Computed values

| Formula | Space group | System | Theory | Remark | Result | observed |
|---|---|---|---|---|---|---|
| KCdSb | P4/nmm | Ge substituting for Sb, 1 in 8 | vdW-DF-cx | - | theoretical electronic gap between occupied and empty levels 0.000 eV | - |
| CoPtGeSi | Pmn2₁, #31 | - | PBE | doubtful: it includes the strain energy of another functional's geometry | E_f -0.46 eV per atom | - |
| SrCu2Sb2 | P4/nmm | - | r2SCAN+SOC | - | density of electronic states g(E) within roughly 0.2 eV on either side of the Fermi level 0.311 states/eV per atom | - |
| InAlNSb | P3m1, #156 | (112̄0) surface plane, film thickness 3.9 Å | PBE | - | ionisation energy 4.91 eV | - |
| zinc-blende CdSe | - | substitutional indium on the cadmium site, 1 in every 16 substituted | PBEsol | - | cell parameter a 6.095 Å; average distance from the dopant site to its 4 nearest neighbors 2.695 Å; relative change in mean atomic volume 1.094 % | - |
| AlN | F-43m | (110) surface, 7.7 Å film | r2SCAN | - | CBM depth below vacuum 2.90 eV | AlN (P63mc): electron affinity = 1.9 eV |
| InGaAl₂N₄ | I4̄, #82 | substitutional germanium on the aluminum site (site 2 of 2), 1 in every 8 substituted | MACE-MPA-0+D3(BJ) (machine-learned potential) | - | substitution energy E_sub 2.59 eV | - |
| OsRuB₄ | Pmm2, #25 | (110) surface plane, film thickness 4.9 Å | vdW-DF | doubtful: it includes the strain energy of another functional's geometry | specific surface energy 2.11 J/m^2 | - |
| Pb₃SeTe₂ | P3̄m1, #164 | neutral lead-on-tellurium antisite defect, 24 atoms per supercell | r2SCAN0 | doubtful: differences from other cells or methods may come from unequal k-meshes, smearings or other settings | net magnetic moment of the simulation cell (spin only) 2 μB; largest atomic spin magnetic moment 0.398 μB | - |
| C54 TiSi₂ | - | (100) surface plane, film thickness 3.6 Å | PBEsol | - | work function 4.02 eV | TiSi2 (Fddd): work function = 3.95 eV |
| CuBiOTe | P4/nmm, #129 | substitutional nickel on the copper site, 1 in every 8 substituted | PBE | - | cell parameter a 4.042 Å; unit-cell parameter c 9.801 Å; average distance from the dopant site to its 8 nearest neighbors 2.726 Å; relative change in mean atomic volume -0.218 % | - |
| TaNbAsP | Pc, #7 | - | r2SCAN | - | cell parameter a 4.803 Å; length of lattice vector b 4.798 Å; unit-cell parameter c 6.259 Å; cell angle beta (conventional cell) 112.5 ° | - |
| B33 ZrNi | - | (001) surface plane, film thickness 10.0 Å | r2SCAN | - | work function 3.93 eV | - |
| Sn3SiGe2C6 | Cm | B substituting for Ge, 1 in 6 | LDA | doubtful: it includes the strain energy of another functional's geometry | substitution energy E_sub 1.62 eV | - |
| Ag₅PS₄Cl₂ | Amm2, #38 | substitutional bromine on the sulfur site (4-fold site), 1 in every 12 substituted | PET-OMat-S (machine-learned potential) | - | substitution energy E_sub 0.46 eV | - |
| ordered Hf₀.₂Zr₀.₈O₂ | I4/m, #87 | - | MACE-MPA-0 (machine-learned potential) | - | K0 234 GPa | - |
| NbWSSe3 | P3m1 | Ta substituting for W, 1 in 4 | PBE+D3(BJ) | doubtful | density of electronic states g(E) within roughly 0.4 eV on either side of the Fermi level 0.526 states/eV per atom | - |
| D022-TiGa₃ | - | (100) surface plane, film thickness 5.6 Å | PBEsol | - | specific surface energy 1.68 J/m^2 | - |
| Mo₂S₂SeTe | P3m1, #156 | substitutional aluminum on the molybdenum site (site 4 of 4), 1 in every 12 substituted | HSE06 | doubtful | net magnetic moment of the simulation cell (spin only) 0.500 μB; largest atomic spin magnetic moment 0.166 μB | - |
| TaNbAl6 | C2/m | - | vdW-DF | - | density of electronic states g(E) within roughly 0.2 eV on either side of the Fermi level 0.133 states/eV per atom | - |
| Fe₂CoNi | Pmmm, #47 | (110) surface plane, film thickness 8.2 Å | PBE | - | theoretical bandgap 0.00 eV | - |
| bcc Fe | - | (001) surface plane, film thickness 4.3 Å | LDA | - | density of electronic states g(E) within roughly 0.2 eV on either side of the Fermi level 1.172 states/eV per atom; spin polarization near the Fermi level -72.17 %; largest atomic spin magnetic moment 3.082 μB | - |
| Cr₃P | I4̄, #82 | substitutional cobalt on the chromium site (next to 12 Cr and 2 P), with 4.17% cobalt | PW91 | - | density of electronic states g(E) within roughly 0.4 eV on either side of the Fermi level 1.028 states/eV per atom | - |
| IrPtSi₂ | P2₁/m, #11 | (010) surface plane, film thickness 5.4 Å | PBE | - | work function 4.82 eV | - |
| As₂Te₃ | - | substitutional sulfur on the arsenic site (6-fold site) in a sheet, 1 in every 12 substituted | PBE+rVV10L | doubtful: it includes the strain energy of another functional's geometry | substitution energy E_sub 1.20 eV | - |
| Ba₂HgBi₂ | Ibam, #72 | - | WC | - | density of electronic states g(E) within roughly 0.4 eV on either side of the Fermi level 0.262 states/eV per atom | - |
| ordered Ge₁.₅Sn₁.₅N₄ | Pm, #6 | - | r2SCAN | doubtful | direction-averaged hole mass mh (harmonic mean) 2.439 m_0 | - |
| Li2WO4 | Fd-3m | Ta substituting for W, 1 in 4 | PBEsol | - | net magnetic moment of the simulation cell (spin only) 0.999 μB; largest atomic spin magnetic moment 0.143 μB | - |
| SnSeS | Imma, #74 | (110) surface plane, film thickness 13.3 Å | PBEsol | - | CBM depth below vacuum 5.40 eV | - |
| NaCl-type SrSe | - | - | PBE | - | ε(0) 11.9 | static permittivity = 8.5 |
| WTe2 | Pmn21 | sheet, 1 layer | PBEsol | - | density of electronic states g(E) within roughly 0.2 eV on either side of the Fermi level 0.174 states/eV per atom | - |
| HfVO₄ | P2₁/c, #14 | (001) surface plane, film thickness 15.3 Å | PBEsol | - | magnetic moment per atom 0.17 μB/atom | - |